DFT results

[DFT-PBE] hcp rhodium metal, +0.8% [112̄0] uniaxial strain: V/N = 14 Å³ per atom [experiment: unstrained Rh (Fm-3m): volume 13.75 Å³/atom (diffraction)]
[DFT-PBE] rhombohedral Ge1 N4 Si2 (R3m, #160), -1.2% [11̄00] uniaxial strain: strain-induced change in total energy = 2.318 meV atom⁻¹, applied uniaxial stress (σ > 0 for tension) = -6.328 GPa
[DFT (LDA)] tetragonal Hf1 O2 Pb1 S1 (P4/mmm, #123), 3 GPa: volumetric strain = -2.121 %
[MACE-MPA-0 (machine-learned potential)] tetragonal Bi2 Br1 Gd1 O4 (P4/mmm, #123): formation energy = -2.1 eV/atom
[DFT-r2SCAN] trigonal Cd2 Hg1 S2 Se1 (P3m1, #156), +1.6% biaxial strain parallel to (0001): V/N = 27 Å³ per atom
[PBE+D3(BJ)] α-tin monoxide, +2.4% biaxial strain parallel to (001): unit-cell edge length a = 3.929 angstrom, c-axis length = 4.676 angstrom, crystal density = 6.197 g/cm³, mean nearest-neighbor separation = 2.264 angstrom, shortest O–neighbor distance in the first coordination shell = 2.264 angstrom, d_max from O to its first coordination shell = 2.264 angstrom [experiment: unstrained SnO (tP4, P4/nmm): density 6.45 g/cm³; unstrained SnO (tetragonal, P4/nmm): a = 3.802, c = 4.836 Å]
[DFT-PBE] tetragonal Mo1 O5 W1 (I4mm, #107), 3 GPa: density of states within about 0.2 eV of the Fermi energy = 0.400 states/eV per atom
[DFT-PBE] cubic Cs2 I6 In1 K1 (Fm3̄m, #225): V/N = 48 Å³ per atom
[revPBE] rutile SnO2 (P42/mnm), -0.75% uniaxial strain along [001]: lowest optical-branch frequency at the BZ center (negative for an imaginary mode) = 57.93 cm⁻¹
[DFT-PBE] Mg2 S1 Se6 Si1, two-dimensional crystal, biaxially strained in plane by +1.5% (remark: doubtful: the cells may differ in a second way, such as a distortion that only some of them made, so their differences needn't come from the stated change): IP = 6.0 eV
[SevenNet-0 (machine-learned potential)] rhombohedral C1 Ge1 Sn2 (R3m, #160) (remark: doubtful: it relaxed to a cell whose proportions differ from the given one's by over 8%; without LO-TO splitting): highest Γ-point phonon frequency = 493 cm⁻¹
[DFT-PBE] tetragonal ordered Sc₀.₅Al₀.₅N (P4/mmm, #123), +1% biaxial strain parallel to (001) (remark: doubtful): ε(0) = 174
[DFT-PBEsol] S1 Se1 Ti1, two-dimensional crystal (remark: doubtful): density of states within about 0.2 eV of the Fermi energy = 0.238 states/eV per atom
[MACE-MPA-0 (machine-learned potential)] trigonal Al1 Au1 Se2 (P3m1, #156): stiffness matrix element C44 = 6.70 GPa, polycrystalline Poisson's ratio ν (Hill average) = 0.426, polycrystalline P-wave velocity = 3.034 km/s, polycrystalline transverse sound velocity = 1.087 km/s, ΘD (elastic) = 124.9 K
[DFT-PBE] marcasite-type iron diselenide (remark: doubtful): d_max from Fe to its first coordination shell = 2.383 angstrom
[DFT-PBE] zinc-blende Si₀.₅Ge₀.₅ (F4̄3m, #216): V/N = 22 Å³ per atom